Computed values

Compound & Symmetry & Case & lab value & Functional & Result \\
\hline
RhSi2 & Fm-3m & - & - & PET-OMAD-S (machine-learned potential) & shear modulus (Hill average) 35.54 GPa; Young's modulus (Hill average) 99.48 GPa; elastic constant C11 192.0 GPa; elastic constant C12 151.8 GPa; elastic constant C44 52.06 GPa; highest zone-centre vibration of the computed cell 363.6 cm⁻¹ \\
K3SeO4H & P-43m & - & - & LDA & elastic constant C44 19.84 GPa; Poisson's ratio (Hill average) 0.301; longitudinal speed of sound in a polycrystal 4.541 km/s; transverse speed of sound in a polycrystal 2.422 km/s; elastic Debye temperature 308.0 K \\
CaMnS2O8 & C2/m & - & - & CHGNet 0.3.0 (machine-learned potential) & volume 13 Å³ per atom \\
NbMoRh2Al4 & P-4m2 & - & - & PET-OMat-S (machine-learned potential) & elastic constant C44 49.99 GPa; Poisson's ratio (Hill average) 0.400 \\
Ti3MnFe2 & P4/mmm & under 4 GPa pressure & - & PBEsol & volume 12 Å³ per atom \\
La2Au & R-3m & - & - & PET-OMat-S (machine-learned potential) & elastic constant C44 15.15 GPa; Poisson's ratio (Hill average) 0.382; longitudinal speed of sound in a polycrystal 2.390 km/s; transverse speed of sound in a polycrystal 1.043 km/s; elastic Debye temperature 108.7 K \\
RbSrBiBr6 & P312 & - & - & PET-OMAD-S (machine-learned potential) & volume 41 Å³ per atom \\
chalcopyrite copper aluminum ditelluride & - & +3% (100) biaxial strain & - & PBEsol & energy relative to the unstrained cell 10.23 meV/atom; mean in-plane stress, positive in tension 1.981 GPa \\
ordered Sc0.5In0.5N & P3m1 & - & - & DD-RSH-CAM & theoretical smallest direct gap 2.554 eV \\
SiGe & P4322 & +2.4% uniaxial strain along [001] & Si0.5Ge0.5 (alloy, amorphous): optical gap = 1.43 eV (film, hydrogenated a-Si,Ge:H, about 50 at.% Ge, magnetron sputtered, Tauc plot) & HSEsol & theoretical band gap 0.9 eV \\
HfZrRu2As2 & P-4m2 & - & - & r2SCAN & density 9.240 g/cm³; mean distance to the nearest neighbour 2.626 Å; lattice constant a 4.290 Å; lattice constant c 6.070 Å; mean distance from the As site to its 4 nearest neighbours 2.628 Å \\
hexagonal lithium peroxide & P63/mmc & under +4.5% shear between [0001] and [11-20] & unstrained LiO (P63/mmc): optical gap = 3.0 eV (powder, 295 K, UV/Vis diffuse reflectance) & HSE06 & theoretical smallest direct gap 4.344 eV \\
BaSiCl5F & I4mm & - & - & r2SCAN & formation energy -2.0 eV per atom \\
Sr2LaTaO6 & R-3 & - & - & PBEsol & volume 15 Å³ per atom \\
Nb3Mo5 & P4mm & - & - & PBEsol & shear modulus (Hill average) 96.63 GPa; Young's modulus (Hill average) 255.9 GPa; elastic constant C11 430.6 GPa; elastic constant C12 147.7 GPa; elastic constant C13 154.1 GPa; elastic constant C33 407.7 GPa \\
MgSc2Pd3 & P4/mmm & under 5 GPa pressure & - & MS-PBEl & volume 17 Å³ per atom \\